{"formula": "ordered GaP0.5As0.5", "sg": "Cm, No. 8", "case": "neutral H in an interstitial position, under -0.75% of biaxial strain in the (11-20) plane ({110} on the underlying cubic axes), 36-atom cell", "xc": "r2SCAN+rVV10", "calculated largest gap near EF [eV]": 1.085, "calculated gap between the highest occupied and lowest unoccupied levels [eV]": 0.000, "measured": "undoped GaP0.5As0.5 (alloy, F-43m): band gap 2.0 eV (300 K)"}
{"formula": "BP", "sg": "I-4m2, No. 119", "case": "under +1.6% of biaxial strain in the (001) plane", "xc": "mBJ", "calculated largest gap near EF [eV]": 1.784, "calculated gap between the highest occupied and lowest unoccupied levels [eV]": 1.784, "measured": "unstrained BP (adamantine, F-43m): band gap 2.0 eV (300 K)"}
{"formula": "ordered WS1.5Se0.5", "sg": "C2/m, No. 12", "case": "Cr on the W site (next to 4 S and 2 Se), 1 in 8", "xc": "HSE06", "remark": "doubtful", "calculated largest gap near EF [eV]": 1.072, "calculated gap between the highest occupied and lowest unoccupied levels [eV]": 1.072}
{"formula": "4H-CSi", "sg": "P63mc, No. 186", "case": "neutral native C interstitial, 72-atom cell", "xc": "HSE06@PBE", "remark": "doubtful", "calculated largest gap near EF [eV]": 0.993, "measured": "undoped CSi (4H, P63mc): band gap 3.26 eV (below 5 K)"}
{"formula": "CSn", "sg": "P63mc, No. 186", "case": "under +0.8% of biaxial strain in the (0001) plane", "xc": "PBEsol", "calculated largest gap near EF [eV]": 0.815, "calculated gap between the highest occupied and lowest unoccupied levels [eV]": 0.815}
{"formula": "ordered AlP0.5As0.5", "sg": "R3m, No. 160", "case": "Se on the P site (site 1 of 2), 1 in 8", "xc": "vdW-DF2", "remark": "doubtful", "calculated largest gap near EF [eV]": 1.286}
{"formula": "GeO7SiY2", "sg": "Cm, No. 8", "xc": "PBEsol", "calculated largest gap near EF [eV]": 4.312, "calculated gap between the highest occupied and lowest unoccupied levels [eV]": 4.312}
{"formula": "FeLaO6Sb2", "sg": "R3, No. 146", "case": "Sn on the Sb site (site 1 of 2), 1 in 6", "xc": "PBEsol", "calculated largest gap near EF [eV]": 0.295, "calculated gap between the highest occupied and lowest unoccupied levels [eV]": 0.000}
{"formula": "Cd3SSe2", "sg": "Cm", "xc": "PBEsol", "calculated largest gap near EF [eV]": 0.652, "calculated gap between the highest occupied and lowest unoccupied levels [eV]": 0.652}
{"formula": "GeSi5N8", "sg": "I-4", "xc": "LAK", "calculated largest gap near EF [eV]": 4.880, "calculated gap between the highest occupied and lowest unoccupied levels [eV]": 4.880}
{"formula": "CaI2", "sg": "Pnnm, No. 58", "case": "neutral native Ca interstitial, 24-atom cell", "xc": "HSE06", "calculated largest gap near EF [eV]": 4.227, "calculated gap between the highest occupied and lowest unoccupied levels [eV]": 0.148, "measured": "undoped CaI2 (P-3m1): band gap 6.0 eV"}
{"formula": "monoclinic Li2MnO3", "case": "neutral O vacancy (site 2 of 2), 36-atom cell", "xc": "r2SCANh", "calculated largest gap near EF [eV]": 2.808, "calculated gap between the highest occupied and lowest unoccupied levels [eV]": 2.808, "total magnetization of the cell [μB]": 0.000, "highest spin moment of any atom [μB]": 3.028, "measured": "undoped Li2MnO3 (C2/m): optical gap 2.03 eV (roughly, at an unstated temperature, from the optical absorption edge)"}
{"formula": "HfSSe", "sg": "P-3m1, No. 164", "xc": "HSEsol", "calculated largest gap near EF [eV]": 1.173, "calculated gap between the highest occupied and lowest unoccupied levels [eV]": 1.173}
{"formula": "ordered Mg0.75Cd0.25Te", "sg": "P-43m, No. 215", "case": "neutral Cd antisite on the Mg site, 32-atom cell", "xc": "HSE06@PBE", "calculated largest gap near EF [eV]": 2.450, "calculated gap between the highest occupied and lowest unoccupied levels [eV]": 2.450, "measured": "Mg0.75Cd0.25Te (alloy, F-43m): band gap 2.8 eV (film)"}
{"formula": "ordered Hf0.5Zr0.5S2", "sg": "P-3m1, No. 164", "case": "under +1.5% of biaxial strain in the (0001) plane", "xc": "HSE03", "calculated largest gap near EF [eV]": 1.353, "calculated gap between the highest occupied and lowest unoccupied levels [eV]": 1.353}
{"formula": "Ge2Sc2Te5", "sg": "P-3m1, No. 164", "case": "neutral Ge vacancy, 36-atom cell", "xc": "LDA", "calculated largest gap near EF [eV]": 0.714, "calculated gap between the highest occupied and lowest unoccupied levels [eV]": 0.000}
{"formula": "GaInO4Zn", "sg": "R3m, No. 160", "case": "F on the O site (next to 1 Ga and 3 Zn), 1 in 16", "xc": "MS2", "calculated largest gap near EF [eV]": 1.074, "calculated gap between the highest occupied and lowest unoccupied levels [eV]": 0.000, "measured": "undoped GaInO4Zn (phase not stated): band gap 3.4 eV"}
{"formula": "GeO6Si2", "sg": "C2, No. 5", "xc": "PBEsol", "calculated largest gap near EF [eV]": 4.336, "calculated gap between the highest occupied and lowest unoccupied levels [eV]": 4.336}
{"formula": "In2GeSiO7", "sg": "Cm", "case": "F substituting for O (site 5 of 5), 1 in 21", "xc": "PBEsol", "calculated largest gap near EF [eV]": 2.167, "calculated gap between the highest occupied and lowest unoccupied levels [eV]": 0.000}
{"formula": "ordered Mg0.5Cd0.5GaAlO4", "sg": "Imm2, No. 44", "xc": "PBEsol", "calculated largest gap near EF [eV]": 2.787, "calculated gap between the highest occupied and lowest unoccupied levels [eV]": 2.787}
{"formula": "Li2NiO8W2", "sg": "P-1, No. 2", "case": "neutral O vacancy (next to 2 Li, 1 Ni and 1 W), 26-atom cell", "xc": "MS2", "calculated largest gap near EF [eV]": 1.361, "calculated gap between the highest occupied and lowest unoccupied levels [eV]": 0.000}
{"formula": "GeO8Zr3", "sg": "I-42m, No. 121", "case": "vanadium on the Zr site (4-fold site), 16.7% V", "xc": "HSE06", "remark": "doubtful", "calculated largest gap near EF [eV]": 2.977}
{"formula": "ordered InP0.5As0.5", "sg": "P3m1, No. 156", "xc": "HSE06", "calculated largest gap near EF [eV]": 0.912, "calculated gap between the highest occupied and lowest unoccupied levels [eV]": 0.912}
{"formula": "AlAs3Ga2", "sg": "Cm, No. 8", "case": "neutral As vacancy (next to 1 Al and 3 Ga), 30-atom cell", "xc": "PBEsol", "remark": "doubtful: the moment doesn't fit the electron count, so bands are partly filled on this k-mesh", "calculated largest gap near EF [eV]": 0.401, "calculated gap between the highest occupied and lowest unoccupied levels [eV]": 0.000}